Calculated properties

In experiments on unstrained NbNi3 (I4/mmm), the volume is 12.14 Å³/atom (diffraction). Within r2SCAN+SOC, D022 NbNi₃ (uniaxial [110] strain of +0.5%) is found to have a cell volume per atom of 12.1 Å3/atom.
PbTe2 (Pa-3) was studied in DFT (PBEsol), where its cell volume per atom equals 36.9 Å3/atom.